Calculated properties

DFT-PBEsol predicts that RuSbS [P21/c] has a mean atomic volume of 18 Å³/atom. DFT-PBEsol predicts that Pb3VO5 [No. 140] has a mean atomic volume of 16 Å³/atom. DFT-PBEsol gives In2GaAlSb4 [No. 25] a mean atomic volume of 32 Å³/atom. GFN1-xTB (tight binding) gives WS2 [No. 14] (ε_[001] = -3%, uniaxial) a mean atomic volume of 17 Å³/atom. As measured, unstrained WS2 (R3m) has a volume of 17.74 Å³/atom (diffraction).